HfZrTi₂O₈ (space group I4̄); SevenNet-0 (machine-learned potential); atomic volume: 10.9 Å3/atom
PtSi₅C₅Sn (space group P3m1); rSCAN (remark: doubtful: it includes the strain energy of another functional's geometry); ΔEf: -0.03 eV per atom
Ag3Cu3N2 (space group P-4m2), +0.75% uniaxial strain along [110]; DFT (LDA); average electron effective mass: 0.62 mₑ
La2GaAlO6 (space group P4/mbm); PBE+D3(BJ); hole effective mass mh* harmonically averaged over directions: 1.429 mₑ
Li₆ZnCl₈ (space group Fm3̄m); MACE-MPA-0 (machine-learned potential); ΔEf: -1.77 eV per atom
SiGe (space group R3m), +2.4% biaxial strain in the (0001) plane, other dimensions held; DFT-PBE; strain energy: 14.27 meV/atom; mean biaxial stress (tension positive): 4.078 GPa
InTe (space group P6̄m2), biaxially strained by +1.5% in the (0001) plane; PBE+D3(BJ); a: 4.374 angstrom; c lattice constant: 17.07 angstrom; ρ: 5.694 g cm⁻³; nearest-neighbor distance averaged over all atoms: 2.824 angstrom; shortest Te–neighbor distance in the first coordination shell: 2.864 angstrom; maximum first-shell Te–neighbour separation r_max: 2.867 angstrom [measured: unstrained InTe (I4/mcm): density 6.29 g/cm³ (298 K)]
CdPbSTe (space group R3m), cell parameters taken from CdHgSTe; TPSS; average electron effective mass: 0.46 mₑ
HfTaC₂ (space group P2/m), P4/mmm configuration; rev-vdW-DF2; computed E_gap: 0.00 eV
InAlSb₂ (space group F4̄3m); TPSS (remark: doubtful: it includes the strain energy of another functional's geometry); ΔEf: -0.08 eV per atom
Al₄SeS₃ (space group P3m1), cell parameters taken from Ga₄SeS₃; PBE0@PBE; computed E_gap: 2.49 eV
Ga₄P₂AsSb (space group Pmm2), biaxially strained by +2% in the (100) plane; DFT-PBE; a: 4.022 angstrom; b-axis lattice constant: 8.286 angstrom; c lattice constant: 5.850 angstrom; ρ: 4.579 g cm⁻³; nearest-neighbor distance averaged over all atoms: 2.477 angstrom; shortest P–neighbor distance in the first coordination shell: 2.439 angstrom
ZrNbF₆ (space group Fm3̄m); DFT-PBE; average DOS within approximately ±0.2 eV of the Fermi level: 1.062 states/eV per atom
Mg₇ZnO₈ (space group Cmmm); DFT (LDA); a: 5.898 angstrom; b-axis lattice constant: 11.79 angstrom; c lattice constant: 4.169 angstrom; ρ: 4.162 g cm⁻³; nearest-neighbor distance averaged over all atoms: 2.078 angstrom; shortest O–neighbor distance in the first coordination shell: 2.073 angstrom
TaBi₂SbO₁₀ (space group P4mm), P = 1.5 GPa; DFT-PBEsol; a: 5.438 angstrom; c lattice constant: 9.632 angstrom; ρ: 5.134 g cm⁻³; nearest-neighbor distance averaged over all atoms: 1.945 angstrom; shortest O–neighbor distance in the first coordination shell: 1.814 angstrom; maximum first-shell O–neighbour separation r_max: 2.021 angstrom
Ti (space group Im-3m); r²SCAN+rVV10; atomic volume: 17.7 Å3/atom [measured: volume 17.68 Å³/atom (298 K, diffraction)]
cubic Ca₂Sn; PET-OMat-S (machine-learned potential); Hill-averaged shear modulus GH: 20.55 GPa; Hill-averaged Young's modulus: 50.35 GPa; C11: 63.42 GPa; C12: 14.05 GPa; C44: 18.18 GPa; Poisson's ratio νH in the Hill approximation: 0.225
SnZn₃Fe₈O₁₆ (space group P4̄m2); PBE+U; atomic volume: 11.4 Å3/atom
Cd₂OTe (space group P3m1), P = 4 GPa; DFT-PBE; atomic volume: 23.6 Å3/atom
La₃Sc₃Zn₂C₂ (space group P4̄m2); DFT-PBEsol; ΔEf: -0.18 eV per atom
HfZr₂SnO₈ (space group Amm2), shear strain of +2.25% between the [001] and [100] directions; DFT-PBEsol; average electron effective mass: 0.53 mₑ
MoSe2, sheet; DFT-PBEsol (remark: doubtful); average electron effective mass: 0.54 mₑ
W₂S₃Te (space group P3m1); rev-vdW-DF2; atomic volume: 19.6 Å3/atom
Ag₂CdSiSe₄ (space group Ama2); MACE-MPA-0 (machine-learned potential); maximum zone-centre vibrational frequency of the computational cell: 392.2 cm-1; energy relative to the I4̄ ordering: 5.909 meV/atom
InGaN2 (space group P3m1), -1.2% biaxial strain in the (0001) plane; HSE06@PBE; computed direct band gap: 1.233 eV [measured: In0.5Ga0.5N (alloy, wurtzite, P63mc): band gap 1.75 eV (film, 295 K, optical absorption)]
high quartz (SiO₂), P = 4 GPa; BKS (force field); enthalpy difference with respect to the P63/mmc structure: -148.7 meV/atom
NiCuAl (space group F4̄3m); DFT-PBEsol; ΔEf: 0.05 eV per atom
PbHgS₂ (space group R3̄m); DFT-PBEsol; ρ: 8.565 g cm⁻³; nearest-neighbor distance averaged over all atoms: 2.803 angstrom; a: 4.046 angstrom; c lattice constant: 19.36 angstrom; mean S-site bond distance (CN = 6): 2.841 angstrom
YSc₂In₂N₅ (space group P1); DFT-PBEsol; aggregate compressional wave velocity VP: 7.173 km/s; shear sound speed (polycrystalline): 4.113 km/s; elastic Debye temperature θD: 588.4 K
BaCaHfZrO6 (space group Pmmm); DFT-PBEsol; ΔEf: -3.36 eV per atom
YScN₂ (space group P4̄m2); MACE-MPA-0+D3(BJ) (machine-learned potential); lowest Γ-point phonon frequency excluding acoustic modes (imaginary reported as negative): 185.1 cm-1
Ta₅NbC₆ (space group Pmmm), biaxially strained by -3% in the (001) plane; CHGNet 0.3.0 (machine-learned potential); strain energy: 18.23 meV/atom; mean biaxial stress (tension positive): -9.340 GPa